Computed values

Formula, Symmetry, Functional, Atomic volume [A^3/atom], measured
Ca6Si2Sb, "Immm, No. 71", r2SCAN, 29.4, -
Zr2Au6In, "C2/m, No. 12", r2SCAN, 18.8, -
AgH3F6, "P-1, No. 2", r²SCAN+rVV10, 10.6, -
Tl2TiGe3O9, P63/m, r2SCAN, 14.6, volume = 14.48 Å³/atom (diffraction)
Cs2LiPuBr6, "P-3m1, No. 164", r²SCAN+rVV10, 34.4, -
NbCuGa, I4/mmm, r2SCAN, 14.8, -
SrMg2PtZn, "I4mm, No. 107", r2SCAN, 22.9, -
MnCoRuZn, "F-43m, No. 216", r2SCAN, 12.6, -
Ba20Ga5Rh7O44, "Pm, No. 6", r2SCAN, 16.0, -
NiPd2Cu6, "C2/m, No. 12", r2SCAN, 12.2, -
HgH2SeBr2, Cmc21, r²SCAN+rVV10, 22.3, -
HfTi, Cmcm, r2SCAN, 19.9, -
La4Ni2Ag5, "P2/m, No. 10", r2SCAN, 23.8, -
Zr5In3, "Cmmm, No. 65", r2SCAN, 22.3, -
U2Re3Si5, "P4/mnc, No. 128", r2SCAN, 16.5, -
Tl2WI2Cl4, "C2/m, No. 12", r²SCAN+U+rVV10, 30.5, -
Ca2Ag3Ge2, "C2/m, No. 12", r2SCAN, 21.2, -
Zn4AsNCl2, "I-4, No. 82", r2SCAN, 19.8, -
TiNiPdZn, "I-4m2, No. 119", r2SCAN, 13.4, -
KNaPuBr6, "P-31c, No. 163", r²SCAN+U, 37.1, -
Cu2AsBr5, "P1, No. 1", r²SCAN+rVV10, 28.6, -
CsKTi2Br8, "P-1, No. 2", r²SCAN+U+rVV10, 36.3, -
Hf3NiPd2Ga3, P-6, r2SCAN, 16.4, -
Ta5Ga2Sn, Fmmm, r2SCAN, 17.4, -
V12Al3C8, P63/mcm, r2SCAN, 10.8, -
SrAu4Cd2, "I4/mmm, No. 139", r2SCAN, 21.1, -
Ba3LaIr2O9, P63/mmc, r2SCAN, 15.4, -
Cs2BaInBr5, Cmc21, r²SCAN+rVV10, 40.8, -
Ce8C4O3, "C2/m, No. 12", r2SCAN, 18.0, -
VCuSn2, "P4/nmm, No. 129", r2SCAN, 18.6, -
RuPtAg, P4/nmm, r2SCAN, 15.2, -
CaIrAl, Pbcm, r2SCAN, 20.2, -